FePt2Ni [P4/mmm, #123] | SCAN | density of states within about 0.2 eV of the Fermi level 0.602 states/eV per atom | mean Fermi velocity 4.242 10⁵ m/s | spin polarisation near the Fermi level -49.06 % | largest spin moment on one atom 3.472 μB
SrRuO3 [I4/mcm], -0.5% biaxial strain in the (110) plane | HSE | density of states within about 0.2 eV of the Fermi level 0.179 states/eV per atom | spin polarisation near the Fermi level -99.99 % | largest spin moment on one atom 1.251 μB | energy relative to the unstrained cell 0.839 meV/atom | mean in-plane stress, positive in tension -2.168 GPa; vs experimental value: unstrained SrRuO3 (Pnma): ordered moment = 1.4 μB (for Ru, neutron powder diffraction)
V2Ru3Zn [P4/mmm, #123], -1.6% uniaxial strain along [001] | GGA-PBEsol | density of states within about 0.2 eV of the Fermi level 0.670 states/eV per atom | energy relative to the unstrained cell 2.845 meV/atom | uniaxial stress, positive in tension -4.242 GPa
La2Pt3Si [Pmm2, #25] | HSE | density of states within about 0.2 eV of the Fermi level 0.453 states/eV per atom
ZrWSe4 [P2/m, #10], on the lattice of ZrTiSe4 | vdW-DF3-opt2 | density of states within about 0.2 eV of the Fermi level 0.644 states/eV per atom
NaZr2BiTe2 [R-3m, #166] | r²SCAN | density of states within about 0.2 eV of the Fermi level 0.384 states/eV per atom
Ti3TeSe5 [P31m] | HSE06+D3(BJ) | density of states within about 0.2 eV of the Fermi level 0.189 states/eV per atom
Bi2Se2Te [I4/mmm, #139] | r²SCAN | density of states within about 0.2 eV of the Fermi level 0.290 states/eV per atom
Li2AuSi [F-43m, #216] | optB86b-vdW | density of states within about 0.2 eV of the Fermi level 0.258 states/eV per atom | mean Fermi velocity 9.587 10⁵ m/s
Ta3Co2Cu [P-3m1, #164] | r2SCAN+rVV10 | density of states within about 0.2 eV of the Fermi level 0.739 states/eV per atom
TaW4 [I4/mmm, #139] | rev-vdW-DF2 | density of states within about 0.2 eV of the Fermi level 0.328 states/eV per atom
HfW2S2Se4 [P3m1, #156] | r2SCAN+rVV10 | density of states within about 0.2 eV of the Fermi level 0.288 states/eV per atom
VRuCoSi3 [R3m, #160] | GGA-PBEsol | density of states within about 0.2 eV of the Fermi level 0.717 states/eV per atom
TiNi2Si [Fm-3m, #225] | optB88-vdW | density of states within about 0.2 eV of the Fermi level 0.632 states/eV per atom | mean Fermi velocity 3.042 10⁵ m/s
Ga4NAs3 [Amm2, #38], on the lattice of Al4NAs3 | HSE | density of states within about 0.2 eV of the Fermi level 0.059 states/eV per atom
V4FeW3 [Im-3m, #229], +1.8% shear strain between [110] and [001] | HSE | density of states within about 0.2 eV of the Fermi level 0.375 states/eV per atom | energy relative to the unstrained cell 0.747 meV/atom | shear stress 1.329 GPa